Calculated properties

Experiment gives K2O (Fm-3m) a density of 2.32 g/cm³ (cubic, 298 K) and a cohesive energy of 189.2 kcal/mol (antifluorite). We ran r2SCAN+rVV10 on antifluorite K2O and found that its ρ is 2.47 g/cm^3, its decomposition energy (negative if stable) is -214 meV/atom and its cohesive energy of the solid is 2.78 eV atom⁻¹.

When In2Te2Se (Cc) is calculated with r2SCAN, the LTC in the direction of easiest heat flow at room temperature from the phonon Boltzmann equation at the r2SCAN level is 2.22 W m⁻¹ K⁻¹.

When TcUC2 (Pnma, #62) is calculated with r2SCAN, quasi-harmonic to first order, the mean linear thermal expansion coefficient at room temperature from r2SCAN is 5.9 10⁻⁶/K, the linear thermal expansivity α averaged from 300 K to 1000 K using the r2SCAN meta-GGA is 7.0 10⁻⁶/K, the thermodynamic Gruneisen parameter γth at room temperature from the r2SCAN meta-GGA is 1.59 and the (∂P/∂T)_V at room temperature (r2SCAN) is 4.35 MPa/K.

When Sc2In3 (P4/m) is calculated with r2SCAN, the compression modulus is 69 GPa.

When Bi3Te2S2 (C2/m, #12) is calculated with r2SCAN+rVV10, the Drude plasma frequency for E ∥ a is 2.64 eV, the ωp,b is 3.45 eV, the ωp (E ∥ c) is 2.36 eV and the intraband plasma frequency maximised over crystal directions is 3.45 eV.

When the (001) surface plane of LuRb2CsTe3 (C2/m, #12) is calculated with r2SCAN, the surface energy is 0.21 J m-2.

We ran r2SCAN on the (111) surface plane of Ti5Sr5O13 (P-1, #2) and found that its surface energy is 1.12 J m-2.

When Zn4HgS5 (R3m, #160) is calculated with perturbation theory (r2SCAN), the AMSET input high-frequency relative permittivity is 6.0.

When HgCs2AsBr6 (Fm-3m, #225) is calculated with r2SCAN+rVV10, from the Fermi surface, the ⟨ωp⟩ is 2.74 eV.

We ran r2SCAN+rVV10 on CaAg2GeSe4 (I222) and found that its compression modulus is 41 GPa.

We ran r2SCAN+rVV10 on MgBi3O6 (R-3, #148) and found that its width of the photon-energy range with indefinite permittivity is 0.00 eV, its C*ab is 6, its color coordinate L* is 46, its a* is 3, its CIE 1976 colour parameter b* is -5 and its minimum ħω_p over polarizations is 0.35 eV.

When ZnAlAsSe (R3m) is calculated with HSE06, the calculated minimum direct energy gap is 2.36 eV, the ρ is 4.44 g/cm^3 and the decomposition energy (negative if stable) is 4 meV/atom.

Experimentally, MnCuO2 (C2/m) has a highest zone-centre phonon of 688.7 cm⁻¹ (powder, Raman scattering). We ran r2SCAN+U on crednerite MnCuO2 (remark: without LO-TO splitting) and found that its highest-frequency Γ mode without LO–TO splitting is 680 cm-1.

When OsTi3B4 (Pmmm, #47) is calculated with r2SCAN, the shear modulus G is 231 GPa and the elastic modulus is 538 GPa.

We ran r2SCAN, of the electrons alone, at long wavelengths on LN-type SnZnO3 and found that its Δn is 0.035 and its index of refraction is 2.080.

We ran phonons at Γ and the response to a field (r2SCAN) on ZnAl2GeN4 (Pmn21) (temperature: 300, bands: hse06, carriers: electrons, doping: 19) and found that its DC dielectric constant specified in the AMSET settings is 8.9 and its effective polar phonon energy is 91 meV.

When MgCN2 (R-3m, #166) (temperature: 300) is calculated with r2SCAN, the lattice thermal conductivity along [001] at room temperature obtained by solving the BTE with r2SCAN force constants is 28.25 W m⁻¹ K⁻¹.

We ran r2SCAN+rVV10 on Ti4HfTe10 (P-3m1, #164) and found that its ⟨ε2^inter⟩ (λ = 800–2500 nm) is 20.2, its ⟨σ_abs⟩/V over the 700–1350 nm band for a small sphere in H₂O is 5.6 μm² per μm³ and its ⟨σ_abs⟩/V over the 400–700 nm band for a small sphere in H₂O is 15.9 μm² per μm³.

When FeOF (P4_2/m, #84) is calculated with HSE06, the HSE06 birefringence at 193 nm is 0.004 and the refractive index n at 193 nm from the HSE06 band structure is 1.79.

When NaVHAs2O8 (Pc, #7) is calculated with Boltzmann equation in r2SCAN+U, the coherence fraction κC/κL at room temperature (r2SCAN+U, BTE) is 29.00 % and the average phonon linewidth-to-frequency ratio at room temperature from the Boltzmann transport equation with r2SCAN+U is 4.00 %.

When BeTe (F-43m, #216) is calculated with Slack's formula on r2SCAN's elastic constants, the Slack-model lattice thermal conductivity κL at room temperature is 29.2 W m⁻¹ K⁻¹.

When NbLaBa2O6 (C2/m, #12) is calculated with HSE06, the calculated minimum direct energy gap is 4.67 eV and the calculated Eg^SOC is 4.58 eV.

When Ta2LaKO7 (Amm2, #38) is calculated with HSE06, the calculated minimum direct energy gap is 4.10 eV, the ρ is 6.43 g/cm^3 and the decomposition energy (negative if stable) is 34 meV/atom.

When Ga2Y4O9 (P2_1/c, #14) (compare: mixture) is calculated with RPBE, the bandgap computed using the RPBE functional is 3.73 eV.

We ran r2SCAN on monoclinic ZrO2 (P21/c) and found that its highest directional κL at room temperature (r2SCAN) is 11.65 W m⁻¹ K⁻¹.

When the (0001) surface plane of Sn4Li3Se8 (R-3m, #166) is calculated with r2SCAN+rVV10, the surface energy is 0.42 J m-2.

When TlSe-type InTlTe2 is calculated with r2SCAN, the shear modulus G is 13 GPa and the elastic modulus is 33 GPa.

When the (010) surface plane of VSnO4 (Cmmm, #65) is calculated with r2SCAN, the surface energy is 0.90 J m-2.

When TiPr3Sb5 (P6_3/mcm, #193) is calculated with r2SCAN, the compression modulus is 65 GPa.

When MgIn2S4 (Fd-3m) is calculated with Boltzmann equation in r2SCAN+rVV10, the fractional contribution of intermode tunnelling to κph at room temperature from the phonon Boltzmann equation in r2SCAN is 5.92 %, the max/min LTC anisotropy at room temperature (DFT-r2SCAN + BTE) is 1.00, the smallest principal value of the lattice thermal conductivity tensor at room temperature from the Boltzmann transport equation with r²SCAN is 7.03 W m⁻¹ K⁻¹, the average phonon broadening relative to mode frequency at room temperature from the BTE with the r2SCAN functional is 1.99 % and the average lattice thermal conductivity at room temperature from the Boltzmann transport equation with r2SCAN is 7.03 W m⁻¹ K⁻¹.

We ran AMSET without the carriers' screening of phonons (r2SCAN's bands fitted to HSE06's, with spin-orbit coupling) on CuLaBaS3 (Pnma, #62) and found that its μn at 600 K from AMSET is 8 cm2/V·s, its maximum n-type power factor at 600 K (AMSET) is 3.4 μW/(cm K²), its AMSET-predicted Seebeck coefficient α at 600 K for 10¹⁹ cm⁻³ electron doping is -355 μV/K, its peak dimensionless figure of merit for electron carriers at 600 K with an assumed phonon thermal conductivity κph is 0.17, its electron drift mobility along the second-best axis at T = 600 K from AMSET is 6 cm2/V·s and its 1/τ_POP (electrons, pure crystal, 600 K) is 309.8 per ps.

We ran HSE06 on Be2TeS (I-42d) and found that its calculated minimum direct energy gap is 2.97 eV, its calculated Eg^SOC is 2.83 eV, its ρ is 4.11 g/cm^3 and its decomposition energy (negative if stable) is 70 meV/atom.